Within rigid-ion Morse (force field), GeSiO4 (space group P21) (-1.5% biaxial strain in the (001) plane) is found to have a mean biaxial stress (tension positive) of -0.254 GPa. monoclinic Ga3Sc4BN8 (space group Pm) (pressure: 1.5 GPa) was studied in PBE, where its electron band mass equals 0.34 m_e. Within rVV10, Sr2BiTaO6 (space group Pmm2) is found to have a V/N of 17.1 Å³ per atom. orthorhombic Hf2YKO6 (space group Amm2) was studied in MACE-MPA-0 (machine-learned potential), where its lowest q = 0 optical phonon frequency ν_opt (minus sign if imaginary) equals -51.23 1/cm. orthorhombic Li5PS4Cl2 (space group Amm2) (biaxial ε_∥ = -0.5%, (001) plane) was studied in r2SCAN, where its electron band mass equals 1.17 m_e. Li2Ge2O5 (space group Ccc2) (on the lattice of Li2Si2O5) was studied in PBE, where its electron band mass equals 0.51 m_e. rhombohedral NiCoSi2As2 (space group R3m) was studied in MACE-MPA-0 (machine-learned potential), where its V/N equals 14.8 Å³ per atom. Within HSE06@PBE, Ag2TaNbO6 (space group R3) is found to have a calculated band gap E_g of 3.64 eV. Within PBEsol, cubic ordered InSe0.75S0.25 (space group Pm-3m) (uniaxial strain ε = +3% along [111]) is found to have a unit cell dimension a of 5.775 angstrom, a theoretical density of 6.287 g/cm3, a ⟨d_NN⟩ of 2.887 angstrom, a shortest S nearest-neighbour distance of 2.887 angstrom, a longest S bond length in the first coordination shell of 2.887 angstrom and a mean strain normal to the load axis of -1.224 %. rhombohedral ordered Sc0.5Ga0.5N (space group R-3m) was studied in PBE, where its Voigt–Reuss–Hill shear modulus equals 118.5 GPa, its Hill Young's modulus E_H equals 296.9 GPa, its C11 equals 399.6 GPa, its C12 equals 118.2 GPa and its C13 equals 84.31 GPa. CsLaAu4O8 (space group I-4) was studied in PBE+D3 (remark: doubtful: it includes the strain energy of another functional's geometry), where its formation energy per atom equals -0.96 eV per atom. Within SCAN, M'-type TaGdO4 is found to have a net spin moment of 1.17 Bohr magnetons per atom. In the lab, TaGdO4 (C2/c) shows a saturation moment per atom of 1.147 μB (powder, saturating magnetisation at 2 K and 9 T). Within SevenNet-0 (machine-learned potential), zinc-blende GaAs (space group F-43m) is found to have a V/N of 23.8 Å³ per atom. When it is measured, the volume is 22.59 Å³/atom (diffraction). LiCaAlF6 (space group P-31c) (-1.5% biaxial strain in the (0001) plane) was studied in PET-OMat-S (machine-learned potential), where its ΔE vs. the undeformed cell equals 1.838 meV per atom and its mean biaxial stress (tension positive) equals -1.662 GPa. Within r2SCAN+D3(BJ), rock-salt BaSe (space group Fm-3m) (+0.75% biaxial strain in the (001) plane) is found to have a ΔE vs. the undeformed cell of 0.986 meV per atom and a mean biaxial stress (tension positive) of 0.746 GPa. Within PBE, monoclinic BiSbTe3 (space group C2) is found to have a unit cell dimension a of 11.50 angstrom, a unit-cell edge length b of 8.309 angstrom, a lattice constant c of 7.780 angstrom, a theoretical density of 6.646 g/cm3, a ⟨d_NN⟩ of 2.929 angstrom and a lattice angle β of the conventional cell of 106.5 °. monoclinic In3ScBi2N6 (space group C2) was studied in r2SCAN, where its average distance from the Bi site to its 6 nearest neighbors equals 2.485 angstrom. trigonal VNb3C2 (space group P3m1) (applied [0001]–[11-20] shear of +3.6%) was studied in PBE, where its lowest q = 0 optical phonon frequency ν_opt (minus sign if imaginary) equals 46.50 1/cm. cubic GaSb was studied in PBE, where its V/N equals 30.3 Å³ per atom. Within PBEsol, trigonal ordered Ga0.5Al0.5As (space group P3m1) is found to have a theoretical density of 4.485 g/cm3, a ⟨d_NN⟩ of 2.454 angstrom, a unit cell dimension a of 4.000 angstrom, a lattice constant c of 6.587 angstrom and an average distance from the As site to its 4 nearest neighbors of 2.457 angstrom. AgCrSe2 (space group R3m) was studied in PBE, where its calculated band gap E_g equals 0.35 eV. In experiments on it, the band gap is 0.5 eV (ordered layered phase, single crystal, optical conductivity from reflectivity). orthorhombic FeTe (space group Cmcm) was studied in PBEsol, where its density of states within about 0.4 eV of the Fermi energy equals 1.162 states/eV per atom and its highest spin magnetic moment among all atomic sites equals 0.682 Bohr magnetons. When FeTe (P4/nmm) is measured, the ordered moment is 2 μB (for Fe). Within r2SCAN, zinc-blende GaN is found to have a V/N of 11.7 Å³ per atom. As measured, GaN (P63mc) has a volume of 11.52 Å³/atom (diffraction). Within PBEsol, rhombohedral AlIn2Sc2N5 (space group R3m) (biaxial ε_∥ = -1.2%, (0001) plane) is found to have a ΔE vs. the undeformed cell of 4.915 meV per atom and a mean biaxial stress (tension positive) of -5.906 GPa.